* GaScIn2N4 in I-4m2: DFT-HSE06 computed bandgap 1.28 eV
* tetragonal GaCr2 in #140: DFT-HSE06 computed bandgap 0.00 eV
* V2ReS3Se3 in Cm, on the lattice of Mo2ReS3Se3: SOGGA computed bandgap 0.00 eV
* monoclinic Sc4AsP3S8Se8 in #5: DFT-HSE06 computed bandgap 1.78 eV
* monoclinic C14H20CuF12N2O2 in #13, at 1.5 GPa: DD-RSH-CAM computed bandgap 9.31 eV
* orthorhombic ordered Mg0.2Hg0.2Zn0.6S in #44, on the lattice of MgHgZn3Se5: DFT-r2SCAN computed bandgap 1.36 eV
* tetragonal Bi2CuLu in #129: DFT-HSE06 computed bandgap 0.00 eV
* monoclinic NiPd3Mn2 in #12, -2.4% uniaxial strain along [010], other dimensions held: optPBE-vdW computed bandgap 0.00 eV
* CoIn2TiO6 in R3: DFT-HSE06 computed bandgap 2.95 eV
* triclinic CuWO4 in P-1: rSCAN computed bandgap 0.00 eV [experiment: band gap 2.3 eV (triclinic, wolframite-related, 300 K, optical absorption)]
* tetragonal Gd3S2F4 in #139: PBEsol+SOC computed bandgap 0.00 eV
* monoclinic Zn4Pb3S7 in #8: GW (G₀W₀@PBEsol) computed bandgap 1.82 eV
* orthorhombic MnTlFrF5 in #47: DFT-PBEsol computed bandgap 1.12 eV
* orthorhombic SiI3F in #62, at 4.5 GPa: r2SCAN+D3(BJ) computed bandgap 3.16 eV
* cubic barium hexafluorosilicate in #225: DFT-HSE06 computed bandgap 9.04 eV
* monoclinic Nb2Cs3S11 in #15: DFT-HSE06 computed bandgap 2.42 eV
* KInTe in Cmcm: DFT-HSE06 computed bandgap 0.38 eV
* orthorhombic Al8N2P4SbAs in #42, +4.5% uniaxial strain along [001], other dimensions held: DFT-HSE06 computed bandgap 0.43 eV
* monoclinic GeWSSe3 in #6: r2SCAN+rVV10 computed bandgap 0.00 eV
* tetragonal Ga3Ag4MgCa2 in #115: DFT (LDA) computed bandgap 0.00 eV
* D03 AlCu3, +1.5% biaxial strain in the (110) plane: DFT-PBEsol computed bandgap 0.00 eV
* monoclinic C4H7BrINS2 in #9, at 6 GPa: DSH computed bandgap 4.17 eV
* triclinic Ta2NiCl12 in #2, -1.2% uniaxial strain along [100]: DFT-HSE06 computed bandgap 3.56 eV
* orthorhombic GaPt3Y4 in #25, -1% biaxial strain in the (001) plane: HISS+SOC computed bandgap 0.00 eV
* 6H-silicon carbide in #186, started as P63mc (form 1): optB88-vdW computed bandgap 2.18 eV [experiment: band gap 2.86 eV (α (mainly 6H), 298 K)]
* trigonal GaIn2La3 in #164: DFT-PBEsol computed bandgap 0.00 eV
* V2Ga3Si in Fdd2: DFT-PBEsol computed bandgap 0.00 eV
* orthorhombic Al2Rh3Ni3 in #47: DFT-HSE06 computed bandgap 0.00 eV
* rhombohedral ordered BiSbS0.5Te2.5 in #160, -1% uniaxial strain along [11-20]: HSE06+D3 computed bandgap 0.77 eV
* rhombohedral Sb8Se9 in #166, +1% biaxial strain in the (0001) plane: DFT-HSE06 computed bandgap 0.00 eV
* Ba2PtCu in R3m, -2.25% biaxial strain in the (0001) plane: HISS computed bandgap 0.00 eV
* orthorhombic Sc2S2Te in #71: DFT-r2SCAN computed bandgap 1.12 eV